Computed values

MoTaC2 (R3m, #160) by PET-MAD-S 1.6 (machine-learned potential) → atomic volume 13.4 Å³/atom
LiAgIn2Te4 (I-4) by vdW-DF-C09 → atomic volume 33.4 Å³/atom
GePbC2 (P-4m2, #115) by LAK → atomic volume 15.6 Å³/atom
cubic diamond (C), external pressure of 8 GPa by non-SCC DFTB (tight binding) → atomic volume 5.6 Å³/atom [expt.: C (Fd-3m) at ambient pressure: volume 5.67 Å³/atom (313 K, diffraction)]
H-phase Ti2AlC by PET-OMat-S (machine-learned potential) → atomic volume 14.0 Å³/atom
MgZn2SeTe2 (I-4m2, #119) by PET-OMat-S+D3(BJ) (machine-learned potential) → atomic volume 27.7 Å³/atom
MgPb3Se4 (Pm-3m) by PET-OMAD-S (machine-learned potential) → atomic volume 26.8 Å³/atom
ordered In0.5Ga0.5N (P-4m2, #115), uniaxial strain ε = +2.4% along [001] by DFT (PBEsol) → atomic volume 13.4 Å³/atom
AgCuAl2 (P2/m, #10) by DFT (PBEsol) → atomic volume 14.8 Å³/atom
NiAs-type PtSn by optB88-vdW → atomic volume 21.5 Å³/atom [expt.: volume 19.81 Å³/atom (diffraction)]
fluorite-type PbF2 by DFT (PBEsol) → atomic volume 17.1 Å³/atom [expt.: volume 18.02 Å³/atom (diffraction)]
ordered Hf0.75Zr0.25C (Pm-3m, #221) by DFT (PBE) → atomic volume 12.7 Å³/atom
NbIr (P4/mmm, #123) by optB88-vdW → atomic volume 16.1 Å³/atom [expt.: volume 15.67 Å³/atom (diffraction)]
zircon (ZrSiO4), external pressure of 20 GPa by rigid-ion Morse (force field) → atomic volume 10.2 Å³/atom [expt.: ZrSiO4 (I41/amd) at ambient pressure: volume 10.90 Å³/atom (diffraction)]
brucite MgH2O2 (P-3m1, #164) by r2SCAN+D3(BJ) → atomic volume 7.7 Å³/atom [expt.: volume 8.15 Å³/atom (diffraction)]
L12 ScPt3 (Pm-3m, #221) by DFT (PBE) → atomic volume 16.0 Å³/atom [expt.: volume 15.45 Å³/atom (diffraction)]